crystal, symmetry, system, method, remark, result, experimental value
Zn2AsI, P3m1, -, PBE+D3(BJ), without LO-TO splitting, highest phonon wavenumber at q = 0 (without LO–TO splitting) 260 cm⁻¹, -
anatase hafnium dioxide, -, under biaxial strain of -1% in the (001) plane, r²SCAN, without LO-TO splitting, highest phonon wavenumber at q = 0 (without LO–TO splitting) 692 cm⁻¹, unstrained HfO2 (P21/c): highest zone-centre phonon = 773 cm⁻¹ (Raman scattering)
monoclinic As2SeTe2, C2/m, constrained to the Sb2SeTe2 lattice, PBE+D3(BJ), doubtful, mean density of states in a window of roughly ±0.2 eV centred on E_F 0.121 states/eV per atom, -
wurtzite ZnS, P63mc, +0.5% uniaxial strain along [0001], HSE06@PBE, -, theoretical E_gap 3.18 eV, "unstrained ZnS (2H, P63mc): band gap = 3.91 eV (2 K, gap at Gamma)"
rhombohedral Mg6PAs3, R-3m, -, GGA-PBEsol, -, formation enthalpy -0.45 eV/atom, -
tetragonal CaIn2Si2, P4mm, under biaxial strain of -1% in the (001) plane, AM05, -, volume per atom 26.9 A^3/atom, -
rhombohedral Ru4GeSi3, R3, under biaxial strain of -2% in the (0001) plane, GGA-PBEsol, -, frequency of the lowest Γ-point optical mode (negative values denote imaginary frequencies) 153.5 cm⁻¹, -
B2 TiRu, -, -, GGA-PBE, -, formation enthalpy -0.74 eV/atom, formation enthalpy = -154 kJ/mol (by calorimetry)
trigonal Mg8S7Se, P3m1, -1% uniaxial deformation along [0001], PET-OMat-S (machine-learned potential), -, volume per atom 23.5 A^3/atom, -
trigonal W2SSe2Te, P3m1, P3m1 atomic arrangement with 5% mixed pairs, DFT-LDA, doubtful: it includes the strain energy of another functional's geometry, total energy with respect to the P3m1 configuration with 0% unlike-atom pairs 0.749 meV/atom, -
Al, Fm-3m, at 3 GPa, r²SCAN, -, volume per atom 15.4 A^3/atom, Al (Fm-3m) at ambient pressure: volume = 16.60 Å³/atom (diffraction)
NaTl-type LiCd, Fd-3m, -, DFT-LDA, -, formation enthalpy -0.29 eV/atom, -
NaLaZr2O6, P4/mmm, -, GGA-PBE, -, frequency of the lowest Γ-point optical mode (negative values denote imaginary frequencies) -95.15 cm⁻¹, -
hexagonal MgMnRu3O8, P6_3mc, -, PBE+U, -, magnetization M 0.00 Bohr magnetons per atom, -
InGa3O6, R3, +2% biaxial strain in the (0001) plane, PET-OMAD-S+D3(BJ) (machine-learned potential), -, volume per atom 10.5 A^3/atom, -
tetragonal Mo2Co2Ni, I4/mmm, "ε_biax = +2.25% in the (110) plane, all other strains zero", GGA-PBEsol, -, magnetization M 0.57 Bohr magnetons per atom, -
monoclinic bismuth antimonide, P2_1/m, -, GGA-PBE, -, shortest Bi nearest-neighbor distance 3.034 Å, -
cubic TiNb3Li4, Im-3m, under biaxial strain of -1% in the (111) plane, GGA-PBEsol, without LO-TO splitting, highest phonon wavenumber at q = 0 (without LO–TO splitting) 496 cm⁻¹, -
tetragonal SiGeO4, I4_1md, -, r²SCAN, -, reciprocal of the direction-averaged inverse hole effective mass 1.269 m_e, -
orthorhombic Fe2Co2PdNi3, Pmm2, -, GGA-PBEsol, -, volume per atom 11.2 A^3/atom, -
rhombohedral TiNbCN, R3m, constrained to the ZrNbCN lattice, GGA-PBEsol, -, mean density of states in a window of roughly ±0.2 eV centred on E_F 0.395 states/eV per atom; mean Fermi speed 5.589 10⁵ m/s, -
orthorhombic Cu2SiP2, Pmmm, -, r²SCAN, -, volume per atom 15.2 A^3/atom, -
monoclinic SnMgGe2N4, Cm, "ε_biax = +2.4% in the (001) plane, all other strains zero", PET-MAD-S 1.6+D3(BJ) (machine-learned potential), -, E_strain 11.34 meV/atom; average in-plane stress (tensile positive) 5.497 GPa, -
tetragonal Ba3Sc2O6, I4/mmm, -, MACE-MPA-0 (machine-learned potential), -, formation enthalpy -3.17 eV/atom, -
Al4C2Sn, R3m, -, r²SCAN, -, theoretical E_gap 0.00 eV, -
Cd6SeTe5, P-3m1, -, PET-MAD-S 1.6 (machine-learned potential), -, frequency of the lowest Γ-point optical mode (negative values denote imaginary frequencies) 15.36 cm⁻¹, -
orthorhombic LuVAg, Fmm2, -, MACE-MPA-0 (machine-learned potential), doubtful: it relaxed to a cell whose proportions differ from the given one's by over 8%, Hill shear modulus 32.88 GPa; VRH Young's modulus 85.82 GPa; maximum phonon frequency at Γ (simulation cell) 174.8 cm⁻¹; Poisson's ratio from the Hill-averaged bulk and shear moduli 0.305; polycrystalline longitudinal sound velocity 3.567 km s⁻¹; polycrystalline shear wave velocity 1.889 km s⁻¹, -
trigonal W2V2S5Se3, P3m1, -, PBE+D3(BJ), -, magnetization M 0.14 Bohr magnetons per atom, -
monoclinic BiScTa2Se8, P2, -, GGA-PBE, -, theoretical lowest direct bandgap 0.489 eV, -
ScGe2SbS5, -, "nanosheet, biaxial in-plane strain ε = +2%", PET-MAD-S 1.6 (machine-learned potential), -, E_strain 5.495 meV/atom; mean normal membrane stress (tension positive) 3.043 N/m, -
tetragonal Ba2PbP2, P-4m2, -, GGA-PBE, -, formation enthalpy -0.62 eV/atom, -
tetragonal RbLi2CaSe4, I4mm, -, DFT-LDA, -, formation enthalpy -1.23 eV/atom, -